Task: estimate the HSE06 hybrid DFT result for tetragonal Ag₂GeMgSe₄ (I4̄) (+0.8% strain applied along the [100] axis) (remark: without LO-TO splitting).
Answer: top optical phonon 278 cm-1

Task: estimate the PET-MAD-S 1.6 (machine-learned potential) result for orthorhombic AlMoW₂ (Ama2) (remark: without LO-TO splitting).
Answer: top optical phonon 348 cm-1

Q: What does HISS give for hexagonal Mn₃Pb (P6₃/mmc) (remark: doubtful; without LO-TO splitting)?
A: The top optical phonon is 180 cm-1.

Task: estimate the r2SCAN meta-GGA result for monoclinic Ga₃P₃S₃Tl₂ (Pm) (fixed Tl₂In₃P₃S₃ cell) (remark: without LO-TO splitting).
Answer: top optical phonon 360 cm-1

Task: estimate the r2SCAN meta-GGA result for tetragonal As₂B₃Sb (I4̄m2) (under an applied pressure of 2.5 GPa) (remark: without LO-TO splitting).
Answer: top optical phonon 710 cm-1

Task: estimate the GGA-PBEsol result for hexagonal MoN₂ (P6₃/mmc) (under an applied pressure of 10 GPa) (remark: without LO-TO splitting).
Answer: top optical phonon 1190 cm-1

Task: estimate the r2SCAN meta-GGA result for tetragonal Al₆Co₃NiTi₂ (I4mm) (under an applied pressure of 6 GPa) (remark: without LO-TO splitting).
Answer: top optical phonon 411 cm-1

Q: What does GGA-PBEsol give for cubic LaPdSb (F4̄3m) (fixed ErPdSb cell) (remark: without LO-TO splitting)?
A: The top optical phonon is 178 cm-1.

Q: What does r2SCAN meta-GGA give for LiSeAsS (Pm) (remark: without LO-TO splitting)?
A: The top optical phonon is 411 cm-1.

Task: estimate the SevenNet-0 (machine-learned potential) result for cubic InLuNi₄ (F4̄3m) (remark: without LO-TO splitting).
Answer: top optical phonon 275 cm-1

Q: What does GGA-PBEsol give for tetragonal CaMg₂Pt₂ (I4/mmm) (remark: without LO-TO splitting)?
A: The top optical phonon is 328 cm-1.

Task: estimate the rev-vdW-DF2 result for PbO (Pmn21) (remark: without LO-TO splitting).
Answer: top optical phonon 408 cm-1

Task: estimate the HSE06 hybrid DFT result for orthorhombic AlPt₂Sc₃ (Immm) ((001) biaxial strain, ε∥ = -3%, ε⊥ = 0) (remark: without LO-TO splitting).
Answer: top optical phonon 401 cm-1

Task: estimate the r2SCAN+D3(BJ) result for LaAuSe2 (C2/m) (-3% biaxial strain in the (001) plane) (remark: without LO-TO splitting).
Answer: top optical phonon 234 cm-1

Q: What does CHGNet 0.3.0 (machine-learned potential) give for orthorhombic AlCo₄GeIn₂ (Pmmm) (under biaxial strain of +3% in the (001) plane) (remark: without LO-TO splitting)?
A: The top optical phonon is 258 cm-1.

Task: estimate the GFN1-xTB (tight binding) result for HfPt7 (Fm-3m) (remark: without LO-TO splitting).
Answer: top optical phonon 147 cm-1

Task: estimate the GGA-PBEsol result for LaBiGa2O6 (Imm2) (on the lattice of LaBiAl2O6) (remark: without LO-TO splitting).
Answer: top optical phonon 781 cm-1

Task: estimate the GGA-PBEsol result for trigonal ordered Sn₀.₁₂₅Ge₀.₇₅Si₀.₁₂₅ (P3m1) (under an applied pressure of 1.5 GPa) (remark: without LO-TO splitting).
Answer: top optical phonon 369 cm-1

Task: estimate the GGA-PBEsol result for tetragonal AlB₂N₃ (P4̄m2) (under biaxial strain of +1% in the (001) plane) (remark: without LO-TO splitting).
Answer: top optical phonon 1135 cm-1

Q: What does rVV10 give for trigonal HfS₂SnTe₂ (P3m1) (remark: without LO-TO splitting)?
A: The top optical phonon is 292 cm-1.

Q: What does HSE06 hybrid DFT give for cubic La₃OSn (Pm3̄m) ((001) biaxial strain, ε∥ = +1.6%, ε⊥ = 0) (remark: without LO-TO splitting)?
A: The top optical phonon is 338 cm-1.

Q: What does r2SCAN meta-GGA give for ZnIn4N4S (R3m) (-2% biaxial strain in the (0001) plane) (remark: without LO-TO splitting)?
A: The top optical phonon is 618 cm-1.

Task: estimate the r2SCAN meta-GGA result for monoclinic HfO2 (P21/c) (remark: without LO-TO splitting).
Answer: top optical phonon 782 cm-1
Experimentally, it has a highest zone-centre phonon of 773 cm⁻¹ (Raman scattering).

Q: What does SevenNet-l3i5 (machine-learned potential) give for rhombohedral CaLaSe₂ (R3̄m) (remark: without LO-TO splitting)?
A: The top optical phonon is 182 cm-1.

Task: estimate the r2SCAN meta-GGA result for In2AlBAs4 (Amm2) (at 4 GPa) (remark: without LO-TO splitting).
Answer: top optical phonon 555 cm-1

Q: What does GFN1-xTB (tight binding) give for rhombohedral Se₆Ti₂Zr (R3̄) (under biaxial strain of +1.5% in the (0001) plane) (remark: doubtful: it relaxed to a cell whose proportions differ from the given one's by over 8%; without LO-TO splitting)?
A: The top optical phonon is 234 cm-1.

Task: estimate the PET-MAD-S 1.6 (machine-learned potential) result for rhombohedral ordered Mg₀.₇₅Zn₀.₂₅S₀.₇₅Te₀.₂₅ (R3m) (remark: without LO-TO splitting).
Answer: top optical phonon 335 cm-1

Task: estimate the r2SCAN meta-GGA result for tetragonal AlBaCuSi₂ (I4̄m2) (+1.6% [001] uniaxial strain, lateral dimensions fixed) (remark: without LO-TO splitting).
Answer: top optical phonon 336 cm-1

Task: estimate the PET-OMat-S (machine-learned potential) result for monoclinic As₂W (C2/m) ((010) biaxial strain, ε∥ = +2.4%, ε⊥ = 0) (remark: without LO-TO splitting).
Answer: top optical phonon 261 cm-1

Q: What does PET-OMat-S (machine-learned potential) give for orthorhombic AlAu₃Zn₂ (Cmmm) (under an applied pressure of 5 GPa) (remark: without LO-TO splitting)?
A: The top optical phonon is 260 cm-1.

Task: estimate the DFT-LDA result for cubic MgPd₂Sn (Fm3̄m) (remark: without LO-TO splitting).
Answer: top optical phonon 254 cm-1

Q: What does r2SCAN meta-GGA give for NaBrF2 (P63/mmc) (-0.5% uniaxial strain along [0001]) (remark: without LO-TO splitting)?
A: The top optical phonon is 521 cm-1.